DFT (PBEsol) run on CoNiAg14 (Cmmm) finished: Hill-averaged Poisson ratio = 0.363, longitudinal wave speed c_L in a polycrystal = 4.081 km/s, transverse sound velocity v_t of the polycrystalline aggregate = 1.893 km/s, Debye temperature from elastic constants = 252.5 K
DFT (PBEsol) run on Y5IrRhO12 (C2) finished: Hill-averaged Poisson ratio = 0.315, longitudinal wave speed c_L in a polycrystal = 6.318 km/s, transverse sound velocity v_t of the polycrystalline aggregate = 3.282 km/s, Debye temperature from elastic constants = 465.9 K
MACE-MPA-0+D3(BJ) (machine-learned potential) run on GeTe (P21) finished: Hill-averaged Poisson ratio = 0.271; vs expt.: GeTe (R3m): Poisson's ratio 0.27 (resonant ultrasound spectroscopy at room temperature)
DFT (PBEsol) run on Cs2MnI6 (Fm-3m) finished: Hill-averaged Poisson ratio = 0.358, longitudinal wave speed c_L in a polycrystal = 1.828 km/s, transverse sound velocity v_t of the polycrystalline aggregate = 0.861 km/s, Debye temperature from elastic constants = 85.02 K
DFT (PBEsol) run on Mn3FeBC3 (Pm) finished: Hill-averaged Poisson ratio = 0.299, longitudinal wave speed c_L in a polycrystal = 7.301 km/s, transverse sound velocity v_t of the polycrystalline aggregate = 3.912 km/s, Debye temperature from elastic constants = 645.8 K
r2SCAN+D3(BJ) run on Ga2Te3Se2 (C2/m) (remark: doubtful) finished: Hill-averaged Poisson ratio = 0.205
DFT (PBEsol) run on AuBiAs (P213) finished: Hill-averaged Poisson ratio = 0.378, longitudinal wave speed c_L in a polycrystal = 3.265 km/s, transverse sound velocity v_t of the polycrystalline aggregate = 1.445 km/s, Debye temperature from elastic constants = 169.6 K
SevenNet-0 (machine-learned potential) run on TiFe2Zn20 (Fd-3m) finished: Hill-averaged Poisson ratio = 0.385, longitudinal wave speed c_L in a polycrystal = 4.153 km/s, transverse sound velocity v_t of the polycrystalline aggregate = 1.797 km/s, Debye temperature from elastic constants = 247.9 K
SevenNet-0+D3(BJ) (machine-learned potential) run on Ba3SiS5 (P-43m) finished: Hill-averaged Poisson ratio = 0.339, longitudinal wave speed c_L in a polycrystal = 4.091 km/s, transverse sound velocity v_t of the polycrystalline aggregate = 2.021 km/s, Debye temperature from elastic constants = 215.1 K
hybrid DFT (HSE06) run on BaSr3Pd (Pm-3m) finished: Hill-averaged Poisson ratio = 0.258
MACE-MPA-0 (machine-learned potential) run on NaAg3ZrS4 (P-43m) finished: Hill-averaged Poisson ratio = 0.310, longitudinal wave speed c_L in a polycrystal = 3.550 km/s, transverse sound velocity v_t of the polycrystalline aggregate = 1.862 km/s, Debye temperature from elastic constants = 209.0 K
DFT (PBEsol) run on V4AgS8 (I-4m2) finished: Hill-averaged Poisson ratio = 0.399, longitudinal wave speed c_L in a polycrystal = 5.063 km/s, transverse sound velocity v_t of the polycrystalline aggregate = 2.078 km/s, Debye temperature from elastic constants = 273.0 K
DFT (r2SCAN) run on EuCuGa2 (Cmcm) finished: Hill-averaged Poisson ratio = 0.279, longitudinal wave speed c_L in a polycrystal = 3.728 km/s, transverse sound velocity v_t of the polycrystalline aggregate = 2.063 km/s, Debye temperature from elastic constants = 253.7 K
MACE-MPA-0 (machine-learned potential) run on Nb3Co (Pm-3n) finished: Hill-averaged Poisson ratio = 0.352, longitudinal wave speed c_L in a polycrystal = 5.859 km/s, transverse sound velocity v_t of the polycrystalline aggregate = 2.802 km/s, Debye temperature from elastic constants = 370.5 K
BLYP run on Cs2KIrF6 (Fm-3m) finished: Hill-averaged Poisson ratio = 0.296, longitudinal wave speed c_L in a polycrystal = 3.323 km/s, transverse sound velocity v_t of the polycrystalline aggregate = 1.788 km/s, Debye temperature from elastic constants = 217.8 K
DFT (PBEsol) run on Ca6TaO8 (Fm-3m) finished: Hill-averaged Poisson ratio = 0.228
DFT (PBEsol) run on Y6In2N (Fm-3m) finished: Hill-averaged Poisson ratio = 0.225, longitudinal wave speed c_L in a polycrystal = 4.626 km/s, transverse sound velocity v_t of the polycrystalline aggregate = 2.757 km/s, Debye temperature from elastic constants = 312.9 K
DFT (PBEsol) run on Sb5Se8 (F-43m) finished: Hill-averaged Poisson ratio = 0.438, longitudinal wave speed c_L in a polycrystal = 2.656 km/s, transverse sound velocity v_t of the polycrystalline aggregate = 0.880 km/s, Debye temperature from elastic constants = 95.15 K
DFT (PBEsol) run on BaMgGe (P213) finished: Hill-averaged Poisson ratio = 0.287, longitudinal wave speed c_L in a polycrystal = 3.472 km/s, transverse sound velocity v_t of the polycrystalline aggregate = 1.896 km/s, Debye temperature from elastic constants = 200.4 K
DFT (PBEsol) run on Ba2MgSeO6 (Fm-3m) finished: Hill-averaged Poisson ratio = 0.242, longitudinal wave speed c_L in a polycrystal = 6.102 km/s, transverse sound velocity v_t of the polycrystalline aggregate = 3.561 km/s, Debye temperature from elastic constants = 507.1 K
HISS run on Hf3ZrN (Pm-3m) finished: Hill-averaged Poisson ratio = 0.264, longitudinal wave speed c_L in a polycrystal = 4.789 km/s, transverse sound velocity v_t of the polycrystalline aggregate = 2.711 km/s, Debye temperature from elastic constants = 339.6 K
DFT (r2SCAN) run on Ba4O3 (P-43m) finished: Hill-averaged Poisson ratio = 0.369, longitudinal wave speed c_L in a polycrystal = 3.269 km/s, transverse sound velocity v_t of the polycrystalline aggregate = 1.488 km/s, Debye temperature from elastic constants = 157.7 K
DFT (PBEsol) run on CaIrP (P213) finished: Hill-averaged Poisson ratio = 0.392, longitudinal wave speed c_L in a polycrystal = 4.407 km/s, transverse sound velocity v_t of the polycrystalline aggregate = 1.858 km/s, Debye temperature from elastic constants = 232.9 K
DFT (PBEsol) run on MnFeZnAl (Pmmm) finished: Hill-averaged Poisson ratio = 0.313, longitudinal wave speed c_L in a polycrystal = 5.831 km/s, transverse sound velocity v_t of the polycrystalline aggregate = 3.044 km/s, Debye temperature from elastic constants = 438.3 K